DFT results

[DFT-PBEsol] monoclinic TaVO5 [P2_1/m, no. 11]: theoretical Eg (direct) = 1.750 eV
[PBE0@PBE] (110) zinc-blende InP surface [F-43m, no. 216], film 4.2 angstroms in thickness: theoretical Eg (direct) = 3.216 eV [expt.: bulk InP (F-43m): band gap = 1.41 eV (direct)]
[PBE0@PBE] rhombohedral Bi2Se3: theoretical Eg (direct) = 0.940 eV [expt.: band gap = 0.27 eV (tetradymite, 298 K)]
[DFT-r2SCAN] rutile TiO2 [P42/mnm]: theoretical Eg (direct) = 2.225 eV [expt.: smallest direct gap = 3.2 eV (rutile)]
[HSE06@PBE] (100) orthorhombic Rb2S3 surface [Cmc2_1, no. 36], film 11.0 angstroms in thickness: theoretical Eg (direct) = 2.492 eV
[DFT-PBE] (100) tetragonal K4OI2 surface [I4/mmm, no. 139], film 5.4 angstroms in thickness: theoretical Eg (direct) = 1.362 eV
[HSE06@PBE] (10-10) hexagonal ordered Ge0.75Si0.25 surface [P6_3mc, no. 186], H-terminated 13.7 Å slab: theoretical Eg (direct) = 1.249 eV
[DFT-PBE] TiBi2AlO6 [R-3], (11-20) surface, 11.1 Å film: theoretical Eg (direct) = 1.105 eV
[vdW-DF-cx] monoclinic WMoS3Se [Cm, no. 8], isolated sheet, layer number N = 1: theoretical Eg (direct) = 1.659 eV
[DFT-PBE] monoclinic ordered Cd0.5Zn0.5O [Cm, no. 8] (remark: doubtful: the gap is so narrow that the bands may be crossed or inverted): theoretical Eg (direct) = 0.019 eV
[rev-vdW-DF2] W2MoS4Se2 [Cm]: theoretical Eg (direct) = 1.444 eV
[DFT-PBEsol] monoclinic GaAlO3 [C2/m], (100) surface, 11.8 Å film: theoretical Eg (direct) = 3.275 eV [expt.: GaAlO3 (alloy, R-3c): band gap = 6.45 eV (film, XPS energy-loss onset)]
[HSE06@PBE] rhombohedral ordered Sn0.25Si0.75 [R3m, no. 160]: theoretical Eg (direct) = 0.930 eV
[HSE06@PBE] (100) orthorhombic In2AlN3 surface [Cmc2_1, no. 36], film 5.1 angstroms in thickness: theoretical Eg (direct) = 1.468 eV
[DFT-PBEsol] (11-20) trigonal KLiNb2Se4 surface [P-3m1, no. 164], film 8.8 angstroms in thickness: theoretical Eg (direct) = 0.709 eV
[DFT-HSE06] NaLiCl2 [P4/mmm], (110) surface, 13.4 Å film: theoretical Eg (direct) = 6.579 eV
[GLLB-SC] (10-10) 4H-SiC surface [P6_3mc, no. 186], H-terminated 5.4 Å slab: theoretical Eg (direct) = 5.024 eV [expt.: bulk SiC (3C, F-43m): smallest direct gap = 6.0 eV (298 K)]
[HSE06@PBE] monoclinic ordered In0.25Ga0.75Se [Cm, no. 8], isolated sheet, 2L: theoretical Eg (direct) = 2.007 eV
[DFT-PBE] (110) zinc-blende GaN surface [F-43m, no. 216], film 9.5 angstroms in thickness: theoretical Eg (direct) = 1.757 eV [expt.: bulk GaN (zincblende, F-43m): band gap = 3.3 eV (0 K)]
[DFT-PBEsol] (11-20) trigonal LiGaS2 surface [P3m1, no. 156], film 11.4 angstroms in thickness: theoretical Eg (direct) = 1.585 eV [expt.: bulk LiGaS2 (orthorhombic Pna21): band gap = 4.15 eV (single crystal, optical absorption)]
[HSE06@PBE] (100) tetragonal GeO2 surface, film 8.8 angstroms in thickness: theoretical Eg (direct) = 3.873 eV [expt.: bulk GeO2 (rutile, P42/mnm): band gap = 4.6 eV]
[HSEsol] Sb4SeTe5 [C2/m]: theoretical Eg (direct) = 0.180 eV
[HSE06@PBE] (110) zinc-blende BP surface, film 6.4 angstroms in thickness: theoretical Eg (direct) = 2.337 eV [expt.: BP (F-43m): smallest direct gap = 4.25 eV (film, photo- and electroreflectance)]
[HSE06@PBE] zinc-blende CdTe [F-43m], (110) surface, 6.9 Å film: theoretical Eg (direct) = 2.209 eV [expt.: bulk CdTe (F-43m): band gap = 1.44 eV (298 K)]
[HSEsol] (100) tetragonal ordered Ge0.5Si0.5O2 surface [P-42_1m, no. 113], film 6.5 angstroms in thickness: theoretical Eg (direct) = 4.900 eV
[DFT (LDA)] (010) orthorhombic Ga3AsSb2 surface [Imm2, no. 44], film 6.4 angstroms in thickness (remark: doubtful: the gap is so narrow that the bands may be crossed or inverted): theoretical Eg (direct) = 0.502 eV
[DFT (LDA)] 3R-MoS2 [R3m], sheet, 2 layers: theoretical Eg (direct) = 1.769 eV
[DFT (LDA)] hexagonal ordered In0.5Ga0.5Se [P6_3mc, no. 186]: theoretical Eg (direct) = 0.282 eV
[HSE06@PBE] BiSbSTe2 [R3m], sheet, 1 layer: theoretical Eg (direct) = 1.538 eV
[DFT-HSE06] monoclinic YNbO4 [P2/c, no. 13]: theoretical Eg (direct) = 5.313 eV [expt.: YNbO4 (monoclinic fergusonite, C2/c): band gap = 4.55 eV (powder, UV-vis diffuse reflectance)]
[rev-vdW-DF2] Hf2ZrTi2S10 [C2], sheet, 2 layers: theoretical Eg (direct) = 0.903 eV
[HSE06@PBE] monoclinic SnSSe [P2_1/m, no. 11]: theoretical Eg (direct) = 1.677 eV